Crystal & Symmetry & Case & Method & Result & experiment \\
\hline
NaSrPt & Pnma & wavelength: 633, thickness: 10 & DFT (PBEsol) & CIELAB yellow-blue coordinate b* 4; chroma C* 8; flat-surface absorptance averaged over the solar spectrum 52 %; visible light transmission (VLT) at 10 nm film thickness 35 %; hyperbolic bandwidth 0.00 eV; variation of reflectance R with polarisation at 633 nm 3 points & - \\
cubic CaCd₃ & Pm3̄m & - & r2SCAN, from the optical spectrum & intraband plasma frequency 7.49 eV & - \\
Ca3BN4 & Pmmm & - & DFT (PBEsol) & calculated band gap Eg 0.00 eV & - \\
LiBeB4N5 & C2/c & - & r2SCAN+rVV10 & ΔHf -1.28 eV per atom & - \\
Ba3CdN & P63/mmc & - & DFT (PBEsol) & calculated band gap Eg 0.00 eV & - \\
YSnSbO6 & P321 & - & r2SCAN meta-GGA & ΔHf -2.26 eV per atom & - \\
O4-type lithium cobalt dioxide & - & - & r2SCAN+U & calculated density 4.89 g cm⁻³; energy above the convex hull of competing phases 41 meV atom⁻¹ & LiCoO2 (layered rhombohedral, R-3m): density 5.05 g/cm³ \\
tetragonal WOBr₃ (tungsten(V) oxytribromide) & P4₂nm & - & r2SCAN meta-GGA & calculated density 5.38 g cm⁻³; energy above the convex hull of competing phases 12 meV atom⁻¹; crystal binding energy relative to isolated atoms 4.05 eV per atom & WOBr3 (phase not stated): density 5.87 g/cm³ \\
cubic BaCaH₆Os & F4̄3m & - & r2SCAN meta-GGA & ΔHf -0.62 eV per atom & - \\
hexagonal Ir₃P₂SiY₃ & P6̄2m & - & r2SCAN meta-GGA & ΔHf -1.28 eV per atom & - \\
tetragonal B₂LaNNi₂ & I4/mmm & - & r2SCAN meta-GGA & volume per atom 11.3 Å³ per atom & - \\
rhombohedral F₆H₃N & R3 & - & r2SCAN+D4 & calculated density 1.64 g cm⁻³; energy above the convex hull of competing phases 23 meV atom⁻¹ & - \\
cubic Cs₃HPd & Pm3̄m & - & r2SCAN meta-GGA & calculated density 4.35 g cm⁻³; energy above the convex hull of competing phases 152 meV atom⁻¹; crystal binding energy relative to isolated atoms 1.72 eV per atom & - \\
tetragonal Ag₃AuI₄ & P4̄2m & - & r2SCAN+D4 & volume per atom 31.2 Å³ per atom & - \\
Cs4SnSiP4 & P-42m & - & r2SCAN meta-GGA & optical dielectric constant calculated with r2SCAN 5.33 & - \\
monoclinic BeBiF₇Hg₂ & Pc & - & HSE06 hybrid DFT & net magnetization 0.00 μB/atom & - \\
Li4Br3Cl & Pm-3m & gap: HSE06, wavelength: 193, thickness: 500 & r2SCAN+rVV10 with independent particles and HSE06's gap, at long wavelengths & static refractive index in the independent-particle approximation 1.80; static birefringence Δn (IPA) 0.000 & - \\
Tc2Al3 & P-3m1 & - & r2SCAN+rVV10 & volume per atom 16.4 Å³ per atom & - \\
trigonal TiBr₂ (titanium(II) bromide) & P3̄m1 & - & r2SCAN+rVV10 & calculated density 4.43 g cm⁻³; energy above the convex hull of competing phases -37 meV atom⁻¹; crystal binding energy relative to isolated atoms 3.99 eV per atom & density 4.66 g/cm³ (CdI2 type, X-ray diffraction) \\
monoclinic K₂Ti₆O₁₃ (potassium hexatitanate) & C2/m & - & HSE06 hybrid DFT & calculated minimum direct band gap 4.72 eV; calculated density 3.00 g cm⁻³; energy above the convex hull of competing phases 32 meV atom⁻¹ & - \\
orthorhombic BrNZn₂ & Pna2₁ & - & DD-r2SCANH with spin-orbit coupling & calculated band gap Eg 3.94 eV & band gap 3.28 eV \\
orthorhombic BiHK₂ & Cmcm & - & an optimally tuned hybrid with spin-orbit coupling & calculated band gap Eg 1.60 eV & - \\
LiBeB & Pnma & - & r2SCAN meta-GGA & hyperbolic bandwidth 0.00 eV; chroma C* 5; CIELAB L* 78; a* value -2; CIELAB yellow-blue coordinate b* 5; lowest plasma energy ħω_p over all polarisations 3.74 eV & - \\
hexagonal CaCl₆EuSn & P6̄ & - & r2SCAN+rVV10 & ΔHf -2.25 eV per atom & - \\